Computed values

r2SCAN predicts that V₈W (I4/mmm) has an elastic stiffness constant C33 of 313.3 GPa, an elastic stiffness constant C44 of 27.63 GPa, a polycrystalline Poisson's ratio ν (Hill average) of 0.397, an aggregate compressional wave velocity V_P of 5.752 km s⁻¹, a transverse wave speed c_T in a polycrystalline solid of 2.374 km s⁻¹ and an elastic-constant Debye temperature T_D of 335.5 K.
MS-B86bl predicts that NbPdSi (Pnma) has an average DOS within approximately ±0.4 eV of the Fermi level of 0.545 states/eV per atom.
HSE06+D3(BJ) predicts that C₁₄H₂₀MnN₂O₁₀ (P-1) has a bulk modulus of 17 GPa.
r2SCAN predicts that AuVF₆ (R-3) (remark: doubtful) has a hole conductivity effective mass (directional harmonic mean) of 1.482 m0.
HSE06 predicts that TaCr₄Al₃ (P4/mmm) has an atomic volume of 15 Å^3/atom.
MACE-MPA-0 (machine-learned potential) predicts that IrNi2Si4 (R-3m) (remark: without LO-TO splitting) has a highest-frequency Γ mode without LO–TO splitting of 354 cm^-1.
r²SCAN+D3(BJ) gives CS2 (P42/mnm) (at 1.5 GPa) a shear modulus (VRH average) of 3.59 GPa, an E_VRH of 9.95 GPa, an elastic stiffness constant C11 of 15.82 GPa, an elastic stiffness constant C12 of 15.00 GPa and an elastic stiffness constant C13 of 12.01 GPa.
rev-vdW-DF2 gives I2Br (C2) (-0.5% uniaxial strain along [100]) a CBM effective mass of 0.71 m0.
r2SCAN gives Ga₇P₃AsSb₃ (Imm2) an average DOS within approximately ±0.4 eV of the Fermi level of 0.413 states/eV per atom.
r2SCAN gives BaSn₃S₄ (Cmmm) a formation energy per atom of -0.9 eV atom⁻¹.
PET-OMat-S (machine-learned potential) predicts that Mg₂Cd₂S₃Se (C2) has a transverse wave speed c_T in a polycrystalline solid of 2.192 km s⁻¹ and an elastic-constant Debye temperature T_D of 249.2 K.
PBEsol predicts that CsCl-type LiBr has a ρ of 3.472 g/cm³, an average nearest-neighbour interatomic distance of 2.999 Å, an a of 3.463 Å and a minimum Li–neighbor distance d_min of 2.999 Å. In the lab, LiBr (rock salt, Fm-3m) shows a density of 3.468 g/cm³ (300 K, X-ray density).
PBEsol predicts that Fe₆Al₂GaB₆ (C2/m) has an a of 6.309 Å, a b-axis lattice constant of 10.97 Å, a c lattice constant of 4.031 Å, a ρ of 6.507 g/cm³, an average nearest-neighbour interatomic distance of 1.993 Å and a cell angle beta (conventional cell) of 106.6 deg.
rev-vdW-DF2 gives TiSn₃S₈ (P3m1) (remark: doubtful) a CBM effective mass of 0.99 m0.
MACE-MPA-0 (machine-learned potential) predicts that Ag (Fm-3m) (+0.75% biaxial strain in the (111) plane) has an atomic volume of 18 Å^3/atom. Experiment gives unstrained Ag (Fm-3m) a volume of 16.87 Å³/atom (diffraction).
SOGGA gives BaSrCd₂ (R3m) a calculated bandgap energy of 0.0 eV.
MGGAC gives Hf2SnSSe5 (P3m1) a hole conductivity effective mass (directional harmonic mean) of 0.336 m0.
PET-OMat-S+D3(BJ) (machine-learned potential) gives Be₂BO₃H (R-3c) (+3% biaxial strain in the (0001) plane, other dimensions held) a ΔE vs. the undeformed cell of 23.10 meV per atom and a mean biaxial stress (tension positive) of 11.98 GPa.
MACE-MPA-0 (machine-learned potential) predicts that CsBaP (P4/nmm) has an elastic stiffness constant C44 of 8.11 GPa and a polycrystalline Poisson's ratio ν (Hill average) of 0.241.
HSE06 predicts that YSH (P-6m2) has a calculated minimum direct energy gap of 3.032 eV.
r2SCAN gives Bi₂PS₂ (C2/m) a calculated minimum direct energy gap of 0.469 eV.
MACE-MPA-0 (machine-learned potential) predicts that CuInC₄N₄ (P-43m) has an atomic volume of 23 Å^3/atom.
PBEsol predicts that CoAg₃Cu₄ (P2/m) has an a of 4.599 Å, a b-axis lattice constant of 2.664 Å, a c lattice constant of 8.862 Å, a ρ of 9.932 g/cm³, an average nearest-neighbour interatomic distance of 2.609 Å and a cell angle beta (conventional cell) of 101.3 deg.
PBEsol predicts that Mo₄AlGeC₂ (P-6m2) (-1.2% biaxial strain in the (10-10) plane) has an atomic volume of 13 Å^3/atom.
LDA gives CaNiO2 (P4/mmm) (remark: doubtful) a net magnetization of 0.1 μB per atom.
HISS+SOC gives Li₄LuSc₃Te₈ (C2/m) a calculated minimum direct energy gap of 1.242 eV and a hole conductivity effective mass (directional harmonic mean) of 0.234 m0.
PBEsol predicts that MnIrCoAl (P4/nmm) (+2.4% uniaxial strain along [001]) has an average DOS within approximately ±0.2 eV of the Fermi level of 0.657 states/eV per atom, a spin polarization ratio near the Fermi energy of 84.53 %, a maximum site-projected spin moment of 3.006 Bohr magnetons, an orbital contribution to the magnetic moment of the most magnetic element of 0.050 Bohr magnetons, a ΔE vs. the undeformed cell of 3.394 meV per atom and a σ (uniaxial, tension positive) of 3.648 GPa.
HSEsol gives Hf₃Se₄Te₂ (C2/m) (at 2 GPa) a calculated minimum direct energy gap of 0.613 eV.
PET-MAD-S 1.6 (machine-learned potential) predicts that U2Ti (P6/mmm) has a lowest zone-center optical phonon frequency (negative if imaginary) of 34.20 cm^-1.
r2SCAN gives Nb4Pd3 (P6/mmm) an elastic stiffness constant C33 of 386.3 GPa, an elastic stiffness constant C44 of 76.13 GPa, a polycrystalline Poisson's ratio ν (Hill average) of 0.284, an aggregate compressional wave velocity V_P of 5.921 km s⁻¹, a transverse wave speed c_T in a polycrystalline solid of 3.251 km s⁻¹ and an elastic-constant Debye temperature T_D of 422.4 K.
PBEsol predicts that La₂AsSb (R-3m) has an a of 4.426 Å, a c lattice constant of 21.88 Å, a ρ of 6.369 g/cm³ and an average nearest-neighbour interatomic distance of 3.108 Å.
PBEsol gives Cd₃HgSe₄ (Pm) (-1.2% biaxial strain in the (100) plane) an atomic volume of 28 Å^3/atom.